| Compound | Space group | System | experiment | Method | Remark | Result |
|---|---|---|---|---|---|---|
| NiAs-type AlAs | P63/mmc | - | AlAs (F-43m): volume 22.67 Å³/atom (diffraction) | MACE-MPA-0 (machine-learned potential) | - | mean atomic volume 18.6 A^3/atom |
| NbBaP2 | R-3m | - | - | rev-vdW-DF2 | without LO-TO splitting | highest-frequency Γ mode without LO–TO splitting 329 cm-1 |
| SnAg2MgTe4 | Ama2 | - | - | PBE0-1/3 | - | computed E_gap 1.96 eV |
| TiCoSi | Pnma | -1.6% biaxial strain in the (001) plane | - | MGGAC | - | electronic DOS in a window of about ±0.4 eV centered on the Fermi energy 0.700 states/eV per atom |
| Cr6IrRh | Pm-3 | - | - | PET-OMat-S (machine-learned potential) | without LO-TO splitting | highest-frequency Γ mode without LO–TO splitting 246 cm-1 |
| SnIn2Zr5 | I4/mmm | - | - | r2SCAN | - | E_f -0.43 eV/atom |
| barium titanium selenide (BaTiSe3) | P3m1 | - | - | LAK | - | reciprocal of the direction-averaged inverse hole effective mass 0.878 m0 |
| GaFeMnV | F-43m | +3.6% axial strain along [111] at fixed cross-section | - | rVV10 | - | electronic DOS in a window of about ±0.2 eV centered on the Fermi energy 0.716 states/eV per atom; average Fermi velocity 1.788 10⁵ m/s; near-EF spin polarization -87.41 %; largest local spin magnetic moment μ_spin 0.925 μB; magnetocrystalline anisotropy energy (positive for an easy axis) 0.006 meV atom⁻¹; magnetocrystalline anisotropy constant K (K > 0 for an easy axis) 0.074 MJ/m³ |
| GaCoMnTi | F-43m | ε_biax = -2.4% in the (001) plane, all other strains zero | - | r2SCAN | doubtful | computed E_gap 0.00 eV |
| KGaPbS4 | I-4 | - | - | SCAN | - | E_f -0.71 eV/atom |
| Cd2ZnCo2La4 | Pm | (001) biaxial strain, ε = -1.5% | - | PBEsol | - | electronic DOS in a window of about ±0.2 eV centered on the Fermi energy 0.802 states/eV per atom; strain energy 2.526 meV atom⁻¹; half-trace of the in-plane stress tensor (compression negative) -1.026 GPa |
| Cu2CaSrF8 | I422 | - | - | r2SCAN | doubtful | reciprocal of the direction-averaged inverse hole effective mass 8.620 m0 |
| C2H4P4 | Cc | - | - | rVV10 | - | mean atomic volume 16.2 A^3/atom |
| MgAu2Ga | Fm-3m | - | - | TM | doubtful | average Fermi velocity 11.45 10⁵ m/s |
| Al2Pt4MnMo | P4mm | - | - | PBEsol | - | largest local spin magnetic moment μ_spin 3.610 μB |
| Tc2Ba6N6O | R-3 | - | - | PBEsol | - | lowest zone-center optical phonon frequency (negative if imaginary) 58.94 cm-1 |